First-principles data

According to r2SCAN meta-GGA, AuIn$_6$La in P4/mmm has a magnitude of the Au quadrupole coupling constant of 77.6 MHz and a highest nuclear quadrupole resonance frequency of gold of 38.8 MHz.
According to HSE06 hybrid DFT, the P$_\text{S}$–Ta$_\text{Mo}$ pair in 2H-MoS$_2$ has an E$_b$ (positive = bound) for P$_\text{S}^{-1}$ + Ta$_\text{Mo}^{-1}$ + 2 h⁺ ⇌ (P$_\text{S}$-Ta$_\text{Mo}$)$^{0}$ of -0.13 eV and an E$_b$ (positive = bound) for P$_\text{S}^{-1}$ + Ta$_\text{Mo}^{-1}$ + h⁺ ⇌ (P$_\text{S}$-Ta$_\text{Mo}$)$^{-1}$ of -0.24 eV.
According to r2SCAN meta-GGA, Pt4GaSi in P4/mmm has a V$_{zz}$(Si) of -0.16 ×10²¹ V/m².
According to r2SCAN with HSE06 band edges, a W$_\text{Ta}$ center in tetragonal double perovskite Ba$_2$O$_6$TaY (growth conditions giving the lowest defect formation energy) (remark: further charges may be stable) has a formation energy with the Fermi level at midgap of -1.17 eV.
According to r2SCAN with spin–orbit coupling, InPt$_6$Rh$_5$ in Cmmm has an orbital magnetic moment of indium with spins along c of -0.001 μ_B and a m$_{orb}$(In) for M ∥ b of -0.002 μ_B.
According to HSE06 hybrid DFT, a Se$_\text{Si}$ center in amorphous SiN (atomic ratio Si:N = 42.9:57.1) (mean across sites) (remark: this method failed its lab check in oxides; a learned potential made the glass; the carrier often lies away from the defect) has a trap level E$_t$ − E$_v$ (0/+2) of 0.56 eV and a trap depth E$_c$ − E$_t$ (0/+2) of 3.65 eV.
According to r2SCAN meta-GGA, AuLaO$_2$ in Immm has a V$_{zz}$(Au) of -42.0 ×10²¹ V/m² and a η of the EFG at Au of 0.55.
At the r2SCAN+rVV10 level, Ac$_2$BrIr in R-3m shows a V$_{zz}$(Ac) of -1.31 ×10²¹ V/m², a V$_{zz}$(Ir) of -11.9 ×10²¹ V/m², a η of the EFG at Ir of 0.00, a magnitude of the Ir quadrupole coupling constant of 234 MHz and a highest nuclear quadrupole resonance frequency of iridium of 117 MHz.
According to r2SCAN+rVV10, Bi$_2$PdPtSr in P2$_1$/m has a V$_{zz}$(Pt) of 12.2 ×10²¹ V/m² and a η of the EFG at Pt of 0.88.
At the r2SCAN with spin–orbit coupling level, p-type carriers in HfS$_5$Sr$_2$Zn in Cmc2$_1$ shows a largest ratio of power factor to scattering time at 600 K of 17 ×10¹⁰ W/(m K² s) and a largest ratio of power factor to scattering time at 900 K of 24 ×10¹⁰ W/(m K² s).
At the r2SCAN with spin–orbit coupling level, Co7As4 in Amm2 shows a MCA constant of 0.0072 MJ/m³ and a magnetocrystalline anisotropy (MCA) of 0.0015 meV per magnetic atom.
At the r2SCAN meta-GGA level, LaY$_4$ in I4/m shows a V$_{zz}$(La) of 1.52 ×10²¹ V/m², a η of the EFG at La of 0.96, a magnitude of the La quadrupole coupling constant of 7.59 MHz, a highest nuclear quadrupole resonance frequency of lanthanum of 1.47 MHz, a V$_{zz}$(Y) of -2.78 ×10²¹ V/m² and a η of the EFG at Y of 0.75.
According to r2SCAN meta-GGA, CoFe$_3$Ti$_4$ in Pmmm has a fractional change in magnetic moment per fractional change in volume of 7.15.
According to G0W0@HSE06, Ti3O5(OH)2 in C2/m (on the r2SCAN+rVV10 structure) has a calculated band gap of 5.50 eV. In experiments on Ti3O5(OH)2 (layered trititanate, C2/m), the band gap is 3.65 eV (nanostructure, UV-vis diffuse reflectance).
According to DD-RSH-CAM, a Se$_\text{Bi}$ center in kawazulite (Bi$_2$SeTe$_2$) has a trap level E$_t$ − E$_v$ (0/+1) of 0.18 eV, a trap depth E$_c$ − E$_t$ (0/+1) of 0.40 eV, a trap level E$_t$ − E$_v$ (−1/0) of 0.38 eV and a trap depth E$_c$ − E$_t$ (−1/0) of 0.20 eV.
At the r2SCAN+rVV10 level, Sc$_3$InN (110) [Pm-3m] on a LaYO$_3$ (001) [Pnma] substrate shows an interface dipole of 1.96 eV.